First-principles data

| crystal | symmetry | case | theory | remark | result | measured |
|---|---|---|---|---|---|---|
| monoclinic NiRuSi$_{2}$ | No. 4 | - | r²SCAN | - | formation enthalpy -0.59 eV per atom | - |
| hexagonal V$_{10}$Ge$_{3}$Si$_{3}$ | No. 189 | - | GGA-PBE | - | theoretical energy band gap 0.00 eV | - |
| Sb2S3 | R-3m | -0.5% biaxial strain in the (0001) plane | rVV10 | - | volume per atom 25.0 A^3/atom | unstrained Sb2S3 (Pnma): volume 24.33 Å³/atom (225 K, diffraction) |
| orthorhombic ZrHfN$_{2}$ | No. 59 | - | GGA-PBE | - | density of electronic states g(E) within roughly 0.4 eV on either side of the Fermi level 0.263 states/eV per atom; energy relative to the ordered P-6m2 structure -0.964 meV per atom | - |
| cubic SiC$_{7}$ | No. 215 | -1% biaxial strain parallel to (001) | GGA-PBE | - | volume per atom 6.8 A^3/atom | - |
| TaNbSe2S2I4 | - | sheet, +3% uniaxial strain in its plane, at right angles to a shortest lattice vector, other dimensions held | LDA | - | valence band maximum below the vacuum level 5.30 eV | - |
| tetragonal Cd$_{2}$SeS | No. 123 | - | vdW-DF | - | volume per atom 23.8 A^3/atom | - |
| cubic HfTiBa$_{2}$O$_{6}$ | No. 225 | - | revTPSS | doubtful: it includes the strain energy of another functional's geometry | formation enthalpy -3.27 eV per atom | - |
| rhombohedral Nb$_{3}$CrN$_{4}$ | No. 166 | - | MACE-MPA-0 (machine-learned potential) | - | volume per atom 10.3 A^3/atom | - |
| trigonal Ga$_{5}$In$_{3}$N$_{4}$As$_{4}$ | No. 156 | +1.5% uniaxial deformation along [1-100], cell otherwise fixed | GGA-PBE | - | strain energy E$_{s}$ 1.412 meV per atom; uniaxial stress (tension positive) 1.613 GPa | - |
| trigonal Ga$_{2}$Tl$_{2}$SSe$_{3}$ | No. 156 | - | SCAN | doubtful: the gap is so narrow that the bands may be crossed or inverted | theoretical minimum vertical band gap 0.211 eV | - |
| cubic Ru$_{3}$NiSi$_{8}$ | No. 221 | - | GGA-PBE | - | density of electronic states g(E) within roughly 0.4 eV on either side of the Fermi level 0.456 states/eV per atom | - |
| rhombohedral Zn$_{3}$CaO$_{4}$ | No. 160 | -2.4% uniaxial deformation along [11-20] | PBE+D3 | - | theoretical minimum vertical band gap 1.083 eV | - |
| cubic Ba$_{3}$GeO$_{4}$ | No. 221 | - | GGA-PBEsol | - | volume per atom 19.4 A^3/atom | - |
| rhombohedral indium(III) sulfide (In$_{2}$S$_{3}$) | No. 166 | (0001) biaxial strain, ε$_{∥}$ = +1.5%, ε$_{⊥}$ = 0 | PET-OMat-S+D3(BJ) (machine-learned potential) | - | lowest q = 0 optical phonon frequency ν$_{opt}$ (minus sign if imaginary) -98.54 cm⁻¹ | - |
| BaSrZrTiO6 | Pmm2 | +3% biaxial strain in the (001) plane | HSEsol | - | theoretical energy band gap 3.70 eV | - |
| orthorhombic MnCs$_{2}$O$_{2}$ | No. 72 | - | PBE+U | - | cell parameter a 7.919 Å; b-axis length 11.25 Å; lattice parameter c 5.597 Å | - |
| tetragonal silicon disulfide | - | -4.5% uniaxial deformation along [100] | GGA-PBEsol | - | volume per atom 21.1 A^3/atom | unstrained SiS2 (I-42d): volume 21.34 Å³/atom (diffraction) |
| SbSeI | Pnma | -0.5% uniaxial strain along [100] | PBEsol+D3(BJ) | doubtful: it includes the strain energy of another functional's geometry | strain energy E$_{s}$ -0.864 meV per atom | - |
| tetragonal Ti$_{2}$HfN$_{3}$ | No. 139 | - | SevenNet-0 (machine-learned potential) | - | elastic tensor component C$_{44}$ 79.90 GPa; Poisson's ratio (Hill) 0.313; v$_{L}$ (polycrystal) 7.344 km s⁻¹; polycrystalline transverse sound velocity 3.828 km s⁻¹; Debye characteristic temperature from elastic data 583.5 K | - |
| rhombohedral NiFeRu2Si8 | R3m, #160 | - | r²SCAN | - | volume per atom 13.8 A^3/atom | - |
| orthorhombic SnHfSe$_{4}$ | No. 65 | - | rSCAN | - | volume per atom 26.6 A^3/atom | - |
| tetragonal TiCa$_{2}$SiO$_{6}$ | No. 123 | P4/mmm atomic arrangement with 67% mixed pairs | GGA-PBE | - | energy relative to the ordered Fm-3m structure 28.41 meV per atom | - |
| tetragonal SiGe$_{3}$ | No. 115 | -3% biaxial strain parallel to (001) | HSE | - | theoretical energy band gap 0.70 eV | - |